When MoSiC2 [P3m1] (+2% biaxial strain in the (10-10) plane) is calculated with DFT-PBEsol, the atomic volume is 11.8 Å³/atom. We ran DFT-PBEsol on Ga6PAs5 [P3m1, No. 156] and found that its atomic volume is 22.2 Å³/atom. We ran PET-OMAD-S+D3(BJ) (machine-learned potential) on YSc4N5 [Immm, No. 71] (+1.6% biaxial strain in the (001) plane) and found that its atomic volume is 11.8 Å³/atom. As measured, TiRu (Pm-3m) has a volume of 14.47 Å³/atom (diffraction). When CsCl-type TiRu is calculated with SCAN, the atomic volume is 14.4 Å³/atom. When TiTaO4 [Cmmm] is calculated with PET-OMat-S (machine-learned potential), the atomic volume is 11.5 Å³/atom. When unstrained In6Se7 (P21) is measured, the volume is 25.55 Å³/atom (diffraction). We ran DFT-PBEsol on In6Se7 [P2_1/m, No. 11] (-1% uniaxial strain along [100]) and found that its atomic volume is 25.2 Å³/atom. We ran PBE+U on Gd2Ga3Al7 [P6_322, No. 182] and found that its atomic volume is 19.0 Å³/atom. When tetragonal perovskite SrHfO3 (-2.25% biaxial strain in the (001) plane) is calculated with DFT-PBEsol, the atomic volume is 13.1 Å³/atom. When ZrSiO4 (I41/amd) is measured, the volume is 10.97 Å³/atom (diffraction). When ZrSiO4 [I4_1/amd, No. 141] is calculated with DFT-PBEsol, the atomic volume is 10.9 Å³/atom. We ran DFT (LDA) on Cs2TiPCl [P-6m2, No. 187] and found that its atomic volume is 34.1 Å³/atom. When C14 HfAl2 (-0.8% biaxial strain in the (0001) plane) is calculated with DFT-PBE, the atomic volume is 17.2 Å³/atom. We ran PBEsol+D3(BJ) on SnGe7 [Pmm2, No. 25] and found that its atomic volume is 23.9 Å³/atom.